Relaxed structures from a DFT study of Ru on Dy's site in Dy2O3 (Ia-3)

They can include metastable forms and reference structures, such as a clean host or a free molecule. Learned potentials proposed many of the starting structures, and made any amorphous part.

A periodic cell (Dy31O48Ru, atomic moments summing to 2.9 μB), relaxed in r2SCAN:
80
Lattice="0 0 -10.5989 0 10.5989 0 10.5989 0 0" pbc="T T T"
Dy 5.282 5.329 -10.59
Dy 10.593 5.345 -10.596
Dy 7.943 7.621 -10.577
Dy 2.72 8.328 -10.591
Dy 5.337 10.522 -10.574
O 3.799 1.298 -9.633
O 6.769 3.924 -9.563
O 9.171 9.247 -9.554
O 1.501 6.765 -9.537
O 4.425 8.916 -9.378
O 9.536 1.527 -9.245
O 1.006 3.864 -9.233
O 6.386 6.752 -9.215
O 6.676 1.051 -9.108
O 3.901 4.23 -9.114
O 9.255 6.39 -9.052
O 1.519 9.861 -9.066
Dy 5.306 2.657 -8.338
Dy 0.029 7.988 -8.276
Ru 2.667 0.574 -8.137
Dy 8.302 0.01 -7.953
Dy 7.601 5.308 -7.953
Dy 2.287 5.313 -7.947
Dy 10.584 2.661 -7.629
Dy 5.249 7.977 -7.596
O 3.986 1.473 -6.885
O 1.323 0.951 -6.765
O 9.213 4.242 -6.804
O 3.904 6.292 -6.799
O 6.691 9.568 -6.824
O 6.303 3.742 -6.682
O 1.022 6.793 -6.673
O 9.55 9.101 -6.667
O 1.467 3.91 -6.356
O 9.111 1.37 -6.346
O 6.788 6.646 -6.335
O 3.964 9.056 -6.126
Dy 5.261 10.555 -5.36
Dy 2.605 2.317 -5.275
Dy 7.941 2.982 -5.3
Dy 5.279 5.289 -5.309
Dy 10.575 5.31 -5.301
Dy 2.656 7.594 -5.284
Dy 7.926 8.282 -5.312
Dy 10.557 10.561 -5.254
O 6.78 1.38 -4.272
O 3.78 3.906 -4.263
O 9.09 6.677 -4.247
O 1.469 9.213 -4.228
O 6.331 9.126 -3.952
O 3.911 1.058 -3.871
O 1.016 1.505 -3.942
O 9.535 3.815 -3.929
O 4.256 6.747 -3.908
O 6.656 4.249 -3.804
O 1.344 6.318 -3.776
O 9.206 9.536 -3.793
Dy 5.287 2.634 -2.994
Dy 10.594 7.944 -2.967
Dy 2.314 0 -2.664
Dy 7.588 0.013 -2.672
Dy 2.988 5.292 -2.643
Dy 8.266 5.31 -2.648
Dy 10.585 2.683 -2.318
Dy 5.299 7.949 -2.334
O 9.224 1.073 -1.516
O 1.361 4.27 -1.472
O 6.658 6.352 -1.488
O 3.943 9.573 -1.539
O 6.34 1.488 -1.381
O 4.241 3.801 -1.367
O 9.527 6.811 -1.358
O 1.045 9.128 -1.344
O 1.493 1.402 -1.091
O 3.785 6.687 -1.054
O 6.829 9.218 -1.073
O 9.099 3.956 -1.036
Dy 0.002 0.061 -0.037
Dy 7.931 2.322 -0.02
Dy 2.61 3.004 0

A periodic cell (Dy31O48Ru, charge +2, atomic moments summing to 2.9 μB), relaxed in r2SCAN:
80
Lattice="0 0 -10.5989 0 10.5989 0 10.5989 0 0" pbc="T T T"
Dy 7.959 7.631 -10.589
Dy 2.676 8.327 -10.576
O 6.779 3.936 -9.547
O 1.5 6.726 -9.539
O 9.188 9.246 -9.549
O 3.537 1.279 -9.396
O 9.547 1.507 -9.228
O 1.023 3.84 -9.238
O 6.297 6.844 -9.228
O 6.649 1.064 -9.11
O 3.915 4.219 -9.108
O 9.219 6.375 -9.079
O 4.217 9.317 -9.086
O 1.59 9.685 -8.945
Dy 5.299 2.658 -8.291
Dy 0.016 7.945 -8.266
Ru 3.047 0.001 -7.952
Dy 8.298 0 -7.951
Dy 2.305 5.299 -7.951
Dy 7.606 5.299 -7.951
Dy 0.016 2.654 -7.637
Dy 5.298 7.941 -7.612
O 1.59 0.915 -6.959
O 4.217 1.282 -6.818
O 9.219 4.224 -6.823
O 3.914 6.38 -6.794
O 6.649 9.535 -6.793
O 6.298 3.756 -6.675
O 1.022 6.759 -6.665
O 9.546 9.091 -6.675
O 3.536 9.319 -6.509
O 9.188 1.353 -6.354
O 1.5 3.873 -6.364
O 6.779 6.663 -6.355
Dy 2.676 2.272 -5.327
Dy 7.959 2.968 -5.314
Dy 5.29 5.301 -5.296
Dy 10.588 5.271 -5.296
Dy 2.595 7.585 -5.296
Dy 7.957 8.268 -5.301
Dy 0.024 10.536 -5.305
Dy 5.329 10.573 -5.285
O 6.778 1.34 -4.293
O 3.792 3.904 -4.277
O 9.113 6.666 -4.249
O 1.51 9.209 -4.216
O 1.07 1.495 -4
O 9.535 3.788 -3.939
O 4.24 6.806 -3.933
O 6.344 9.095 -3.925
O 3.939 1.029 -3.846
O 6.667 4.241 -3.818
O 1.365 6.334 -3.811
O 9.251 9.561 -3.819
Dy 5.294 2.657 -3.001
Dy 0.002 7.938 -2.965
Dy 2.326 0 -2.652
Dy 7.623 0 -2.652
Dy 2.988 5.299 -2.652
Dy 8.277 5.3 -2.652
Dy 0.002 2.661 -2.339
Dy 5.294 7.942 -2.303
O 9.25 1.039 -1.486
O 1.365 4.265 -1.493
O 6.667 6.358 -1.485
O 3.94 9.57 -1.459
O 6.344 1.505 -1.379
O 4.24 3.793 -1.371
O 9.535 6.811 -1.365
O 1.07 9.104 -1.305
O 1.51 1.39 -1.088
O 9.113 3.933 -1.055
O 3.792 6.695 -1.027
O 6.778 9.259 -1.012
Dy 5.33 0.026 -0.019
Dy 0.024 0.062 0
Dy 7.957 2.331 -0.003
Dy 2.595 3.014 -0.008
Dy 5.29 5.298 -0.007
Dy 10.588 5.328 -0.008

A periodic cell (Dy31O48Ru, charge +5), relaxed in r2SCAN with forces of up to 0.18 eV/Å left:
80
Lattice="0 0 -10.5989 0 10.5989 0 10.5989 0 0" pbc="T T T"
Dy 7.964 7.616 -10.595
O 6.777 3.922 -9.533
O 1.491 6.765 -9.509
O 9.203 9.222 -9.533
O 3.462 1.201 -9.265
O 9.536 1.487 -9.24
O 1.018 3.864 -9.246
O 6.298 6.834 -9.235
O 6.631 1.053 -9.107
O 3.913 4.156 -9.103
O 9.208 6.352 -9.075
O 4.183 9.375 -9.045
O 1.618 9.763 -8.91
Dy 5.349 2.678 -8.272
Dy 10.551 7.875 -8.233
Ru 3.002 0.003 -7.95
Dy 2.304 5.289 -7.951
Dy 7.608 5.285 -7.945
Dy 8.301 10.589 -7.949
Dy 10.554 2.694 -7.665
Dy 5.345 7.9 -7.635
O 1.618 0.862 -7.03
O 4.185 1.203 -6.849
O 9.209 4.223 -6.821
O 3.911 6.426 -6.798
O 6.627 9.524 -6.79
O 6.298 3.744 -6.665
O 1.016 6.708 -6.651
O 9.535 9.086 -6.657
O 3.427 9.393 -6.635
O 9.202 1.351 -6.361
O 1.492 3.814 -6.387
O 6.773 6.656 -6.366
Dy 2.687 2.283 -5.291
Dy 7.962 2.955 -5.306
Dy 10.578 5.239 -5.283
Dy 5.294 5.298 -5.291
Dy 2.563 7.535 -5.265
Dy 7.962 8.235 -5.294
Dy 10.565 10.526 -5.256
Dy 5.405 10.589 -5.234
O 6.804 1.328 -4.279
O 3.787 3.887 -4.284
O 9.12 6.643 -4.252
O 1.536 9.212 -4.251
O 1.089 1.489 -3.994
O 3.961 1.018 -3.858
O 9.525 3.768 -3.927
O 4.232 6.79 -3.93
O 6.359 9.092 -3.922
O 6.655 4.231 -3.823
O 1.372 6.322 -3.813
O 9.262 9.539 -3.803
Dy 5.301 2.651 -2.983
Dy 0.002 7.915 -2.95
Dy 2.999 5.29 -2.65
Dy 8.267 5.289 -2.649
Dy 2.351 10.585 -2.647
Dy 7.652 10.585 -2.646
Dy 0.001 2.66 -2.346
Dy 5.299 7.922 -2.315
O 9.265 1.038 -1.494
O 1.374 4.258 -1.485
O 6.656 6.343 -1.476
O 6.357 1.482 -1.374
O 4.235 3.789 -1.372
O 9.53 6.807 -1.371
O 3.963 9.557 -1.442
O 1.092 9.089 -1.307
O 1.54 1.366 -1.048
O 9.12 3.931 -1.05
O 3.787 6.69 -1.016
O 6.807 9.244 -1.019
Dy 5.408 10.581 -0.062
Dy 10.578 0.045 -0.031
Dy 7.966 2.337 -0.007
Dy 2.564 3.045 -0.039
Dy 5.292 5.28 -0.01
Dy 10.578 5.331 -0.016
Dy 2.686 8.297 -0.001

A periodic cell (Dy31O48Ru, charge +4, atomic moments summing to 1 μB), relaxed in r2SCAN with forces of up to 0.13 eV/Å left:
80
Lattice="0 0 -10.5989 0 10.5989 0 10.5989 0 0" pbc="T T T"
Dy 7.968 7.616 -10.595
O 6.782 3.93 -9.529
O 1.496 6.751 -9.519
O 9.195 9.232 -9.54
O 3.417 1.189 -9.251
O 9.538 1.499 -9.238
O 1.017 3.86 -9.244
O 6.304 6.834 -9.236
O 6.631 1.059 -9.105
O 3.915 4.154 -9.098
O 9.216 6.363 -9.077
O 4.193 9.332 -9.093
O 1.597 9.718 -8.905
Dy 5.342 2.672 -8.247
Dy 10.569 7.9 -8.246
Dy 2.306 5.293 -7.95
Ru 2.962 0.001 -7.948
Dy 7.611 5.298 -7.948
Dy 8.3 10.595 -7.949
Dy 10.566 2.695 -7.655
Dy 5.34 7.923 -7.651
O 1.597 0.873 -6.987
O 4.192 1.263 -6.81
O 9.215 4.229 -6.822
O 3.913 6.434 -6.802
O 6.631 9.536 -6.794
O 6.309 3.757 -6.662
O 1.017 6.729 -6.658
O 9.54 9.094 -6.662
O 3.419 9.398 -6.656
O 9.195 1.36 -6.359
O 1.493 3.839 -6.38
O 6.779 6.663 -6.367
Dy 5.398 0.022 -5.256
Dy 2.69 2.295 -5.295
Dy 7.971 2.974 -5.3
Dy 5.299 5.31 -5.292
Dy 10.582 5.256 -5.289
Dy 2.563 7.537 -5.262
Dy 7.956 8.25 -5.301
Dy 10.577 10.539 -5.266
O 6.804 1.345 -4.286
O 3.8 3.905 -4.277
O 1.539 9.218 -4.255
O 9.121 6.659 -4.249
O 1.084 1.492 -3.989
O 9.54 3.781 -3.929
O 4.237 6.798 -3.93
O 6.355 9.106 -3.925
O 3.962 1.031 -3.846
O 6.665 4.245 -3.822
O 1.377 6.327 -3.815
O 9.262 9.55 -3.805
Dy 5.304 2.664 -2.983
Dy 0.004 7.928 -2.955
Dy 2.35 10.593 -2.651
Dy 7.641 10.595 -2.651
Dy 3.004 5.296 -2.649
Dy 8.276 5.296 -2.65
Dy 0.002 2.664 -2.345
Dy 5.302 7.928 -2.317
O 9.262 1.041 -1.495
O 1.377 4.263 -1.485
O 6.665 6.347 -1.478
O 3.964 9.562 -1.456
O 6.354 1.486 -1.376
O 4.236 3.79 -1.367
O 9.538 6.814 -1.37
O 1.085 9.102 -1.31
O 9.121 3.934 -1.051
O 1.539 1.374 -1.048
O 3.8 6.687 -1.021
O 6.808 9.245 -1.019
Dy 10.576 0.054 -0.033
Dy 7.955 2.341 -0.003
Dy 2.563 3.051 -0.036
Dy 5.299 5.282 -0.011
Dy 10.584 5.336 -0.011
Dy 2.692 8.3 -0.004
Dy 5.402 10.566 -0.045

A periodic cell (Dy31O48Ru, charge -5), relaxed in r2SCAN with forces of up to 0.22 eV/Å left:
80
Lattice="0 0 -10.5989 0 10.5989 0 10.5989 0 0" pbc="T T T"
Dy 7.939 7.635 -10.572
Dy 5.298 10.533 -10.558
Dy 2.671 8.302 -10.535
Dy 0.244 0.157 -10.387
Dy 2.51 2.958 -10.444
O 3.988 1.48 -9.939
O 6.767 3.908 -9.595
O 1.508 6.649 -9.569
O 9.111 9.248 -9.529
O 4.457 8.86 -9.396
O 9.446 1.521 -9.214
O 0.827 4.004 -9.212
O 3.904 4.423 -9.19
O 6.389 6.75 -9.224
O 6.653 1.004 -9.088
O 9.216 6.37 -9.127
O 1.371 9.395 -9.115
Ru 2.506 1.129 -8.386
Dy 5.104 2.579 -8.303
Dy 0.026 7.953 -8.288
Dy 7.589 5.268 -7.979
Dy 8.278 10.598 -7.951
Dy 2.27 5.204 -7.936
Dy 0.185 2.521 -7.713
Dy 5.242 7.967 -7.589
O 9.194 4.293 -6.78
O 3.893 6.278 -6.793
O 6.711 9.508 -6.806
O 1.317 0.847 -6.708
O 6.351 3.853 -6.726
O 1.028 6.762 -6.664
O 9.542 9.065 -6.654
O 4.691 1.639 -6.413
O 9.087 1.346 -6.341
O 6.785 6.655 -6.338
O 1.443 3.92 -6.227
O 4.004 9.024 -6.081
Dy 2.721 2.202 -5.543
Dy 7.927 2.971 -5.371
Dy 5.271 5.244 -5.336
Dy 10.566 5.261 -5.317
Dy 2.653 7.574 -5.295
Dy 7.953 8.259 -5.298
Dy 5.324 10.541 -5.3
Dy 0 10.595 -5.289
O 3.793 3.878 -4.293
O 6.881 1.345 -4.195
O 9.091 6.66 -4.235
O 1.485 9.188 -4.239
O 1.027 1.486 -3.955
O 9.497 3.787 -3.945
O 4.257 6.726 -3.917
O 6.415 9.05 -3.89
O 3.933 0.986 -3.807
O 6.654 4.234 -3.826
O 1.35 6.326 -3.771
O 9.237 9.506 -3.777
Dy 5.273 2.594 -3.016
Dy 0.021 7.964 -2.956
Dy 2.302 0.009 -2.67
Dy 2.989 5.227 -2.654
Dy 8.259 5.291 -2.665
Dy 7.659 10.586 -2.612
Dy 10.588 2.633 -2.345
Dy 5.28 7.935 -2.318
O 9.251 1.073 -1.479
O 1.31 4.278 -1.517
O 6.671 6.359 -1.525
O 3.927 9.533 -1.537
O 6.369 1.46 -1.394
O 4.299 3.814 -1.439
O 9.494 6.839 -1.393
O 1.062 9.139 -1.362
O 1.494 1.425 -1.183
O 9.059 3.946 -1.067
O 3.777 6.646 -1.095
O 6.819 9.2 -1.073
Dy 7.911 2.291 0
Dy 5.283 5.28 -0.029
Dy 10.582 5.364 -0.038

A periodic cell (Dy31O48Ru, charge -4, atomic moments summing to 1 μB), relaxed in r2SCAN with forces of up to 0.12 eV/Å left:
80
Lattice="0 0 -10.5989 0 10.5989 0 10.5989 0 0" pbc="T T T"
Dy 7.931 7.625 -10.574
Dy 5.295 10.535 -10.565
Dy 2.513 2.958 -10.482
Dy 2.665 8.315 -10.533
Dy 0.197 0.137 -10.43
O 3.942 1.447 -9.809
O 6.762 3.905 -9.575
O 1.5 6.663 -9.573
O 9.098 9.245 -9.535
O 4.451 8.876 -9.391
O 9.443 1.532 -9.225
O 0.88 3.983 -9.23
O 6.379 6.743 -9.218
O 6.654 1.017 -9.093
O 3.898 4.338 -9.138
O 9.219 6.362 -9.131
O 1.353 9.419 -9.084
Ru 2.418 0.947 -8.492
Dy 5.194 2.588 -8.288
Dy 0.008 7.956 -8.284
Dy 8.284 0.001 -7.955
Dy 2.269 5.262 -7.951
Dy 7.603 5.279 -7.97
Dy 0.156 2.537 -7.712
Dy 5.25 7.981 -7.584
O 9.226 4.276 -6.796
O 3.902 6.291 -6.799
O 6.714 9.526 -6.803
O 1.327 0.875 -6.73
O 6.375 3.856 -6.722
O 1.029 6.768 -6.665
O 9.542 9.075 -6.658
O 9.102 1.353 -6.35
O 4.68 1.687 -6.403
O 1.486 3.911 -6.293
O 6.789 6.66 -6.336
O 4.005 9.042 -6.082
Dy 2.725 2.2 -5.503
Dy 7.94 2.972 -5.361
Dy 5.277 5.251 -5.332
Dy 10.591 5.254 -5.319
Dy 2.663 7.582 -5.294
Dy 7.952 8.264 -5.295
Dy 0 10.585 -5.296
Dy 5.328 10.557 -5.304
O 3.785 3.882 -4.285
O 9.105 6.656 -4.252
O 6.884 1.352 -4.192
O 1.484 9.188 -4.244
O 1.035 1.491 -3.974
O 9.509 3.793 -3.95
O 4.26 6.727 -3.912
O 6.41 9.058 -3.887
O 3.931 0.996 -3.804
O 6.654 4.237 -3.825
O 1.358 6.319 -3.773
O 9.239 9.515 -3.781
Dy 5.277 2.601 -3.014
Dy 0.019 7.957 -2.965
Dy 2.301 0.002 -2.678
Dy 8.258 5.297 -2.671
Dy 2.992 5.234 -2.648
Dy 7.652 10.584 -2.613
Dy 10.589 2.636 -2.352
Dy 5.279 7.934 -2.312
O 9.25 1.073 -1.483
O 1.318 4.268 -1.513
O 6.657 6.341 -1.509
O 3.924 9.544 -1.532
O 6.354 1.462 -1.388
O 4.277 3.794 -1.407
O 9.494 6.833 -1.397
O 1.056 9.136 -1.362
O 1.498 1.422 -1.192
O 9.062 3.948 -1.073
O 3.772 6.649 -1.071
O 6.807 9.199 -1.061
Dy 7.914 2.302 -0.013
Dy 5.265 5.281 -0.001
Dy 10.578 5.357 -0.041

A periodic cell (Dy31O48Ru, charge -3, atomic moments summing to 1.9 μB), relaxed in r2SCAN with forces of up to 0.14 eV/Å left:
80
Lattice="0 0 -10.5989 0 10.5989 0 10.5989 0 0" pbc="T T T"
Dy 2.593 2.921 -10.551
Dy 0.003 5.313 -10.597
Dy 5.267 5.287 -10.595
Dy 7.926 7.581 -10.595
Dy 5.335 10.582 -10.589
O 3.906 1.396 -9.553
O 6.774 3.94 -9.576
O 1.483 6.689 -9.554
Ru 0.274 0.427 -9.467
O 9.401 1.781 -9.251
O 8.803 9.032 -9.326
O 1.046 3.881 -9.194
O 6.309 6.765 -9.224
O 4.291 9.128 -9.208
O 6.687 1.062 -9.125
O 3.936 4.267 -9.068
O 9.216 6.283 -9.11
O 1.447 9.448 -9.001
Dy 5.332 2.654 -8.304
Dy 10.513 7.992 -8.301
Dy 8.331 0.033 -7.985
Dy 3.003 0.075 -7.972
Dy 2.295 5.324 -7.96
Dy 7.616 5.274 -7.96
Dy 0.091 2.575 -7.601
Dy 5.323 7.975 -7.611
O 9.22 4.262 -6.778
O 3.943 6.355 -6.797
O 6.685 9.57 -6.779
O 4.288 1.527 -6.665
O 6.359 3.803 -6.658
O 1.028 6.795 -6.688
O 1.482 1.017 -6.633
O 9.549 9.052 -6.591
O 9.139 1.391 -6.3
O 1.535 3.931 -6.331
O 6.798 6.662 -6.346
O 3.819 9.227 -6.347
Dy 7.986 2.989 -5.282
Dy 0 5.291 -5.318
Dy 5.3 5.298 -5.295
Dy 2.636 7.61 -5.325
Dy 7.947 8.287 -5.292
Dy 0.008 10.583 -5.297
Dy 5.301 10.597 -5.31
Dy 2.651 2.295 -5.25
O 6.777 1.374 -4.274
O 9.088 6.646 -4.28
O 1.478 9.202 -4.325
O 3.809 3.947 -4.23
O 1.014 1.485 -3.947
O 9.58 3.822 -3.926
O 4.251 6.802 -3.934
O 6.315 9.088 -3.943
O 3.93 1.024 -3.819
O 6.67 4.245 -3.797
O 1.383 6.319 -3.835
O 9.215 9.527 -3.784
Dy 5.268 2.636 -2.986
Dy 0.019 7.944 -2.99
Dy 7.618 0.013 -2.655
Dy 8.303 5.3 -2.655
Dy 2.982 5.311 -2.617
Dy 2.295 10.553 -2.618
Dy 0.037 2.608 -2.291
Dy 5.295 7.953 -2.308
O 9.074 1.262 -1.715
O 1.381 4.319 -1.458
O 6.635 6.311 -1.527
O 1.261 8.885 -1.525
O 3.984 9.568 -1.488
O 6.265 1.467 -1.396
O 4.251 3.806 -1.362
O 9.531 6.806 -1.387
O 1.725 1.517 -1.296
O 6.808 9.202 -1.075
O 9.099 3.996 -1.044
O 3.808 6.68 -1.03
Dy 7.935 2.339 -0.108
Dy 2.63 8.303 -0.002

A periodic cell (Dy31O48Ru, charge -3, atomic moments summing to 1.8 μB), relaxed in r2SCAN with forces of up to 0.18 eV/Å left:
80
Lattice="0 0 -10.5989 0 10.5989 0 10.5989 0 0" pbc="T T T"
Dy 2.662 3.003 -10.588
Dy 0.003 5.309 -10.57
Dy 5.325 5.326 -10.571
Dy 5.301 0.016 -10.55
Dy 2.61 8.33 -10.527
O 3.791 1.404 -9.497
O 6.791 3.941 -9.529
O 1.5 6.638 -9.535
O 8.985 9.108 -9.336
O 1.066 3.808 -9.195
O 6.361 6.808 -9.199
O 4.328 9.138 -9.174
O 9.425 1.651 -9.122
O 3.952 4.3 -9.067
O 9.226 6.309 -9.095
O 6.604 1.079 -9.02
O 1.526 9.356 -8.851
Dy 5.3 2.671 -8.254
Dy 0.006 7.978 -8.255
Dy 8.301 0.068 -7.973
Dy 2.314 5.31 -7.935
Dy 7.62 5.304 -7.946
Dy 2.998 10.593 -7.913
Dy 10.597 2.651 -7.597
Dy 5.333 7.977 -7.581
O 1.386 1.073 -6.776
O 9.234 4.273 -6.766
O 3.943 6.355 -6.776
O 6.689 9.574 -6.755
O 4.284 1.525 -6.614
O 6.357 3.815 -6.628
O 1.048 6.785 -6.648
O 9.57 9.117 -6.617
O 9.117 1.399 -6.287
O 1.518 3.95 -6.312
O 6.807 6.676 -6.317
O 3.843 9.232 -6.293
Dy 5.331 0.015 -5.252
Dy 10.593 0.017 -5.273
Dy 2.655 2.31 -5.275
Dy 0.003 5.319 -5.277
Dy 5.31 5.311 -5.27
Dy 2.637 7.626 -5.293
Dy 7.965 8.321 -5.275
Dy 7.967 2.99 -5.247
O 9.089 6.67 -4.251
O 1.476 9.232 -4.301
O 6.798 1.386 -4.221
O 3.804 3.943 -4.224
O 1.047 1.516 -3.961
O 9.578 3.839 -3.917
O 4.243 6.809 -3.921
O 6.345 9.092 -3.89
O 3.93 1.035 -3.789
O 6.67 4.257 -3.773
O 1.38 6.348 -3.797
O 9.216 9.557 -3.803
Dy 5.294 2.629 -2.965
Dy 0.003 7.991 -2.94
Dy 3.005 5.343 -2.608
Dy 8.309 5.301 -2.624
Dy 2.284 10.584 -2.575
Dy 7.646 10.541 -2.507
Dy 0.102 2.691 -2.307
Dy 5.258 7.972 -2.264
O 9.208 1.283 -1.747
O 6.669 6.337 -1.503
O 1.257 8.909 -1.479
O 6.3 1.485 -1.354
O 4.288 3.843 -1.352
O 1.41 4.362 -1.446
O 9.557 6.77 -1.372
O 3.938 9.602 -1.446
O 1.712 1.548 -1.232
O 9.128 3.97 -1.025
O 3.821 6.693 -0.995
O 6.64 9.146 -0.996
Ru 9.56 10.512 -0.192
Dy 7.983 2.299 -0.033
Dy 7.992 7.66 -0.026

A periodic cell (Dy31O48Ru, charge -3, atomic moments summing to 1.9 μB), relaxed in r2SCAN with forces of up to 0.12 eV/Å left:
80
Lattice="0 0 -10.5989 0 10.5989 0 10.5989 0 0" pbc="T T T"
Dy 7.939 7.609 -10.595
Dy 2.611 8.323 -10.571
Dy 2.627 2.995 -10.531
Ru 1.13 0.267 -10.179
O 3.965 1.474 -9.59
O 6.778 3.921 -9.583
O 1.471 6.678 -9.544
O 8.883 9.063 -9.344
O 1.043 3.897 -9.211
O 6.322 6.77 -9.231
O 4.298 9.129 -9.214
O 6.65 1.007 -9.121
O 9.302 1.712 -9.09
O 3.93 4.281 -9.08
O 9.199 6.257 -9.14
O 1.347 9.391 -8.824
Dy 5.345 2.645 -8.312
Dy 10.489 7.925 -8.267
Dy 8.305 0.025 -7.998
Dy 2.997 0.084 -8.032
Dy 2.291 5.324 -7.951
Dy 7.61 5.26 -7.971
Dy 0.045 2.583 -7.685
Dy 5.313 7.976 -7.615
O 9.233 4.242 -6.8
O 3.937 6.35 -6.803
O 6.67 9.57 -6.783
O 1.403 1.035 -6.725
O 4.268 1.525 -6.675
O 6.367 3.799 -6.66
O 1.021 6.766 -6.664
O 9.552 9.091 -6.609
O 6.798 6.659 -6.36
O 9.138 1.37 -6.287
O 1.527 3.925 -6.339
O 3.817 9.211 -6.343
Dy 2.638 2.285 -5.285
Dy 7.979 2.972 -5.297
Dy 0.001 5.258 -5.32
Dy 5.298 5.288 -5.309
Dy 2.639 7.608 -5.33
Dy 7.941 8.293 -5.305
Dy 0 10.594 -5.29
Dy 5.276 10.587 -5.315
O 6.763 1.371 -4.286
O 9.069 6.625 -4.295
O 1.486 9.208 -4.321
O 3.797 3.933 -4.25
O 6.317 9.078 -3.958
O 1.045 1.477 -3.917
O 9.564 3.799 -3.926
O 4.251 6.788 -3.944
O 3.91 1.021 -3.811
O 6.663 4.243 -3.806
O 1.373 6.3 -3.842
O 9.208 9.524 -3.798
Dy 5.272 2.63 -2.997
Dy 0.001 7.917 -3.026
Dy 7.604 0.011 -2.66
Dy 8.288 5.287 -2.651
Dy 2.986 5.316 -2.629
Dy 2.294 10.507 -2.614
Dy 10.594 2.621 -2.304
Dy 5.301 7.939 -2.317
O 9.071 1.251 -1.722
O 1.27 8.794 -1.574
O 4.002 9.542 -1.553
O 1.388 4.281 -1.479
O 6.651 6.306 -1.519
O 6.271 1.471 -1.405
O 4.25 3.811 -1.38
O 9.522 6.801 -1.404
O 1.595 1.44 -1.157
O 6.808 9.204 -1.078
O 9.109 3.973 -1.039
O 3.817 6.676 -1.034
Dy 7.978 2.285 -0.054
Dy 0.007 5.328 -0.024
Dy 5.286 5.293 -0.009
Dy 5.299 10.597 -0.023
